First-principles data

Gd2ErFeSi3 (gadolinium erbium iron silicide) (Cmcm); PBE+U; unit-cell edge length a: 4.082 angstrom; cell length b: 10.50 angstrom; c: 13.06 angstrom
TaSiC2 (P3m1); r2SCAN; unit-cell edge length a: 3.122 angstrom; c: 17.00 angstrom; crystal density: 8.091 g/cc; average nearest-neighbor distance: 1.887 angstrom
L11 PtCu (R-3m); PBEsol; unit-cell edge length a: 2.704 angstrom; c: 12.71 angstrom; crystal density: 16.02 g/cc; average nearest-neighbor distance: 2.631 angstrom [expt.: a = 2.7, c = 12.9 Å (L1_1 (rhombohedral, ordered)); PtCu (hongshiite, R-3m): density = 15.75 g/cm³]
Cu2CoSnSe4 (copper cobalt tin selenide) (Fmm2), at 4.5 GPa; PBEsol; unit-cell edge length a: 7.781 angstrom; cell length b: 7.840 angstrom; c: 10.80 angstrom; crystal density: 6.256 g/cc; average nearest-neighbor distance: 2.325 angstrom; shortest bond length from Sn to its first coordination sphere: 2.592 angstrom [expt.: Cu2CoSnSe4 (tetragonal, I-42m) at ambient pressure: density = 5.66 g/cm³ (calculated from X-ray cell)]
Y2Sc3N5 (yttrium scandium nitride) (C2/m), (001)-plane biaxial strain: -1.5%; PBE; unit-cell edge length a: 10.80 angstrom; cell length b: 3.248 angstrom; c: 8.113 angstrom; crystal density: 5.095 g/cc; average nearest-neighbor distance: 2.265 angstrom; shortest bond length from Sc to its first coordination sphere: 2.231 angstrom
VAsBr (Cmmm), at 3 GPa; PBEsol; unit-cell edge length a: 8.503 angstrom; cell length b: 8.801 angstrom; c: 3.189 angstrom; crystal density: 5.726 g/cc; average nearest-neighbor distance: 2.420 angstrom; shortest bond length from Br to its first coordination sphere: 2.443 angstrom
TiTaCo2Si2 (titanium tantalum cobalt silicide) (Pmn21), uniaxial [001] strain of +1%; PBEsol; unit-cell edge length a: 3.625 angstrom; cell length b: 6.100 angstrom; c: 6.966 angstrom; crystal density: 8.686 g/cc; average nearest-neighbor distance: 2.372 angstrom; shortest bond length from Ti to its first coordination sphere: 2.581 angstrom
Nb2VN3 (niobium vanadium nitride) (P-6m2), at 16 GPa; LDA; unit-cell edge length a: 2.815 angstrom; c: 8.198 angstrom; crystal density: 8.226 g/cc; average nearest-neighbor distance: 2.106 angstrom; shortest bond length from V to its first coordination sphere: 2.053 angstrom; largest V–ligand distance in the first coordination shell: 2.053 angstrom
tetragonal PbTiO3, at 8 GPa; PBE; unit-cell edge length a: 3.893 angstrom; c: 4.018 angstrom; crystal density: 8.265 g/cc; average nearest-neighbor distance: 2.023 angstrom; shortest bond length from Ti to its first coordination sphere: 1.811 angstrom; largest Ti–ligand distance in the first coordination shell: 1.811 angstrom [expt.: PbTiO3 (P4mm) at ambient pressure: a = 3.896 Å (perovskite cell, c/a 1.063); PbTiO3 (tetragonal, P4mm) at ambient pressure: density = 7.95 g/cm³ (single crystal, 293 K)]
HfSnS4 (hafnium tin sulfide) (P-3m1); PBE+D3(BJ); unit-cell edge length a: 3.636 angstrom; c: 11.59 angstrom; crystal density: 5.321 g/cc; average nearest-neighbor distance: 2.561 angstrom; shortest bond length from S to its first coordination sphere: 2.548 angstrom; largest S–ligand distance in the first coordination shell: 2.574 angstrom
TmNi2B2C (I4/mmm); PBE; unit-cell edge length a: 3.535 angstrom; c: 10.38 angstrom; crystal density: 8.194 g/cc; average nearest-neighbor distance: 1.855 angstrom [expt.: a = 3.487, c = 10.586 Å (295 K, neutron diffraction)]
CsYHf2O6 (cesium yttrium hafnium oxide) (P4/mmm); PBE; unit-cell edge length a: 4.135 angstrom; c: 8.265 angstrom; crystal density: 7.928 g/cc; average nearest-neighbor distance: 2.215 angstrom
Ti2NbWCo8 intermetallic (Pmm2), (010)-plane biaxial strain: -1%; PBEsol; unit-cell edge length a: 4.596 angstrom; cell length b: 4.676 angstrom; c: 6.505 angstrom; crystal density: 10.02 g/cc; average nearest-neighbor distance: 2.419 angstrom; shortest bond length from W to its first coordination sphere: 2.649 angstrom
Sc3V3Bi2 intermetallic (Amm2); PBE (remark: doubtful); unit-cell edge length a: 4.884 angstrom; cell length b: 6.223 angstrom; c: 10.53 angstrom; crystal density: 7.321 g/cc; average nearest-neighbor distance: 2.763 angstrom; shortest bond length from Sc to its first coordination sphere: 2.927 angstrom
Ag4Cl3Br (P4/mmm); PBEsol; unit-cell edge length a: 3.375 angstrom; c: 13.46 angstrom; crystal density: 6.693 g/cc; average nearest-neighbor distance: 2.909 angstrom
ZrTe2 (zirconium telluride), isolated sheet; PBE; unit-cell edge length a: 3.977 angstrom; average nearest-neighbor distance: 2.916 angstrom; thickness t measured between outermost atomic centres: 3.596 angstrom; shortest bond length from Zr to its first coordination sphere: 2.916 angstrom; largest Zr–ligand distance in the first coordination shell: 2.916 angstrom
Pb2SnZrO6 (lead tin zirconium oxide) (Fm-3m); r2SCAN; unit-cell edge length a: 8.231 angstrom; crystal density: 8.579 g/cc; average nearest-neighbor distance: 2.218 angstrom
Mn6FeNi intermetallic (Pm-3); PBE (remark: doubtful); unit-cell edge length a: 4.407 angstrom; crystal density: 8.615 g/cc; average nearest-neighbor distance: 2.260 angstrom
In2AlAs3 (indium aluminum arsenide) (Pm), uniaxial [100] strain of +2.4%; r2SCAN; unit-cell edge length a: 7.474 angstrom; cell length b: 4.180 angstrom; c: 10.27 angstrom; crystal density: 4.981 g/cc; average nearest-neighbor distance: 2.541 angstrom; shortest bond length from In to its first coordination sphere: 2.611 angstrom
Cs4Co3NiF12 (I4/mmm); PBE+U; unit-cell edge length a: 8.540 angstrom; c: 8.556 angstrom
Ni7Al2Ga2 intermetallic (P-6m2), (0001)-plane biaxial strain: -1%; PBE; unit-cell edge length a: 3.969 angstrom; c: 9.902 angstrom; crystal density: 7.428 g/cc; average nearest-neighbor distance: 2.369 angstrom; shortest bond length from Ni to its first coordination sphere: 2.291 angstrom; largest Ni–ligand distance in the first coordination shell: 2.690 angstrom
BaLaMn2O6 (P4/mmm); PBE+U; unit-cell edge length a: 3.955 angstrom; c: 7.901 angstrom
Ag3In (Cmmm); PBEsol; unit-cell edge length a: 3.120 angstrom; cell length b: 4.957 angstrom; c: 9.500 angstrom; crystal density: 9.910 g/cc; average nearest-neighbor distance: 2.810 angstrom
Sc2TeSe (P3m1); PBE+D3(BJ); unit-cell edge length a: 3.844 angstrom; c: 22.37 angstrom; crystal density: 5.159 g/cc; average nearest-neighbor distance: 2.769 angstrom; shortest bond length from Te to its first coordination sphere: 2.799 angstrom; largest Te–ligand distance in the first coordination shell: 2.910 angstrom
Mg3Zn4O7 (magnesium zinc oxide) (R3m); PBE; unit-cell edge length a: 3.268 angstrom; c: 55.93 angstrom; crystal density: 4.300 g/cc; average nearest-neighbor distance: 1.997 angstrom; shortest bond length from Zn to its first coordination sphere: 2.002 angstrom; largest Zn–ligand distance in the first coordination shell: 2.009 angstrom
beta-InSe (P63/mmc), -4.5% biaxial strain in the (0001) plane; PBE+D3(BJ); unit-cell edge length a: 3.852 angstrom; c: 17.22 angstrom; crystal density: 5.818 g/cc; average nearest-neighbor distance: 2.623 angstrom; shortest bond length from In to its first coordination sphere: 2.623 angstrom; largest In–ligand distance in the first coordination shell: 2.782 angstrom [expt.: unstrained InSe (P63/mmc): a = 4, c = 16.62 Å (powder, X-ray diffraction); unstrained InSe (hexagonal, P63/mmc): density = 5.55 g/cm³]
HgP2Cr2O8 (Fddd); PBE+U; unit-cell edge length a: 7.064 angstrom; cell length b: 11.72 angstrom; c: 16.20 angstrom
GaAl4Sb5 (Imm2); PBEsol; unit-cell edge length a: 4.360 angstrom; cell length b: 21.77 angstrom; c: 6.151 angstrom; crystal density: 4.473 g/cc; average nearest-neighbor distance: 2.662 angstrom; shortest bond length from Al to its first coordination sphere: 2.669 angstrom
L12 ZrIr3 (Pm-3m); PBE; unit-cell edge length a: 3.978 angstrom; crystal density: 17.62 g/cc; average nearest-neighbor distance: 2.813 angstrom; shortest bond length from Ir to its first coordination sphere: 2.813 angstrom; largest Ir–ligand distance in the first coordination shell: 2.813 angstrom [expt.: a = 3.943 Å (diffraction)]
Ta4WTiC6 (tantalum tungsten titanium carbide) (C2/m), (100)-plane biaxial strain: +2.4%; r2SCAN; unit-cell edge length a: 5.360 angstrom; cell length b: 9.621 angstrom; c: 5.555 angstrom; crystal density: 12.69 g/cc; average nearest-neighbor distance: 2.222 angstrom; shortest bond length from W to its first coordination sphere: 2.233 angstrom
In6PAs5 (P3m1); r2SCAN; unit-cell edge length a: 4.296 angstrom; c: 21.02 angstrom; crystal density: 5.409 g/cc; average nearest-neighbor distance: 2.621 angstrom
Co4AgCu3 (I4/mmm), +1.6% uniaxial strain along [001]; PBE; unit-cell edge length a: 3.536 angstrom; c: 15.72 angstrom; crystal density: 9.027 g/cc; average nearest-neighbor distance: 2.500 angstrom; shortest bond length from Cu to its first coordination sphere: 2.500 angstrom; largest Cu–ligand distance in the first coordination shell: 2.711 angstrom